formula  space group  observed  theory  volume [A^3/atom]
AuAg$_3$Pd$_2$  P$\bar{3}$m1  -  r²SCAN  16.4
Ca$_2$SrCl$_6$  P$\bar{3}$1m  -  r2SCAN+rVV10  28.9
AcTlS$_2$  R$\bar{3}$m  -  r2SCAN+rVV10  30.8
Rb3MnBr7  P4/mbm  -  r2SCAN+U+rVV10  33.4
Cs2WSCl5  I4mm  -  r2SCAN+U+rVV10  29.4
Sn$_2$IrSr  P2$_1$/m  -  r²SCAN  25.9
RbLa2NbO6  C2/m  -  r²SCAN  16.2
CeS$_2$H$_2$Cl  P2$_1$/m  -  r²SCAN  19.2
CsKPuCl6  P-31c  -  r2SCAN+rVV10  37.1
Sc$_2$NaCs$_3$Cl$_9$  P$\bar{3}$m1  -  r2SCAN+rVV10  27.9
C$_{16}$H$_8$Br$_6$IS$_{12}$  P$\bar{1}$  volume 17.43 Å³/atom (293 K, diffraction)  r2SCAN+rVV10  16.9
Ir$_4$NiLa$_2$As$_3$  P$\bar{4}$m2  -  r²SCAN  18.2
In$_3$Fe$_2$Y$_{12}$  I4/mmm  -  r²SCAN  28.2
Ca2MgAu3Zn4  P-4m2  -  r²SCAN  20.0
PdCaLiF$_6$  P4$_2$nm  -  r²SCAN  13.1
Zn$_8$Co$_4$Sc  I4/mmm  -  r²SCAN  13.6
triclinic Mo$_6$EuS$_8$  -  volume 18.67 Å³/atom (40 K, diffraction)  r²SCAN  18.9
Ni12RhGa3  P4/mmm  -  r²SCAN  11.2
CoV$_2$Ti  Immm  -  r²SCAN  13.3
Ba5P2  C2/c  -  r2SCAN+rVV10  39.9
C$_{13}$H$_{14}$O$_6$  P$\bar{1}$  -  r2SCAN+rVV10  9.0
YMnPt6  P4/mmm, tetragonal  -  r²SCAN  16.1
LaAu2Zn2  P4/nmm  -  r²SCAN  20.7
ZnAg$_2$RbF$_8$  P$\bar{1}$  -  r²SCAN  15.8